Computed values

According to PBE, LiCuAl2 (space group P-3m1) (on the lattice of PdCuAl2) has an electronic density of states near the Fermi level (within about 0.2 eV) of 0.428 states/eV per atom and a ⟨vF⟩ of 9.114 10⁵ m/s.
According to r2SCAN+rVV10, Li4GeCO6 (space group C2) has a V/N of 10 Å³ per atom.
According to HSE06@PBE, NaAlO2 (space group R3m) (at 4.5 GPa) has a computed E_gap of 5.2 eV.
At the PBEsol level, LiNO3 (space group R-3c) (+0.75% uniaxial strain along [11-20]) shows an a of 4.690 Å, a lattice parameter c of 14.87 Å, a volumetric mass density of 2.413 g/cc, an average nearest-neighbour interatomic distance of 1.434 Å, a minimum first-shell coordination distance d_min of O of 1.260 Å and a longest O bond length in the first coordination shell of 1.261 Å. In experiments on unstrained LiNO3 (R-3c), a = 4.692, c = 15.22 Å and the density is 2.38 g/cm³ (298 K).
According to HSE06, In5GaSb6 (space group Pm) (+1.2% uniaxial strain along [010]) (remark: doubtful: the step to a band edge, which was taken from another method's bands, may not hold here) has a computed Eg^dir of 0.270 eV.
According to PBEsol, Hf5Nb3C8 (space group P4mm) has a computed E_gap of 0.0 eV.
According to PBE, B1 LaTe has a bulk elastic modulus of 54 GPa. As measured, it has a bulk modulus of 55 GPa.
At the HSE06@PBE level, ordered AlTa0.5Nb0.5N2O (space group P1) (+2% biaxial strain in the (001) plane, other dimensions held) shows a computed E_gap of 4.2 eV.